DFT results

Task: estimate the r2SCAN+D3(BJ)-ATM result for C6H5I2N (space group #19) (under biaxial strain of -1% in the (010) plane).
Answer: calculated band gap 3.02 eV

Task: estimate the r2SCAN meta-GGA result for PtFeRuV (space group #47) (remark: doubtful).
Answer: volume 13.7 Å³ per atom

Q: What does DFT-LDA give for InFe6Si (space group #166) (in the ferromagnetic phase)?
A: The density of states within about 0.2 eV of the Fermi level is 1.164 states/eV per atom, the spin polarisation near the Fermi level is 20.48 % and the largest spin moment on one atom is 2.286 μB.

Task: estimate the vdW-DF-cx result for SnFeLaSrO6 (space group #7) (remark: not the ground state).
Answer: largest spin moment on one atom 4.000 μB

Task: estimate the DFT (PBEsol) result for AlRu3Co4 (space group #8) (lattice fixed to that of Co4Cu3Al).
Answer: calculated band gap 0.00 eV

Q: What does r2SCAN+D3(BJ) give for Nb2Pd3S8 (space group #164) (remark: doubtful)?
A: The hole mass (harmonic mean over directions) is 1.821 m_e.

Q: What does optB88-vdW give for CdCl2-type CoCl2?
A: The bulk modulus is 30 GPa.
Experiment gives CoCl2 (R-3m) a bulk modulus of 22.9 GPa.

Task: estimate the PET-OMat-S (machine-learned potential) result for LaVO3 (space group Imma).
Answer: volume 12.6 Å³ per atom
When LaVO3 (Pnma) is measured, the volume is 12.08 Å³/atom (diffraction).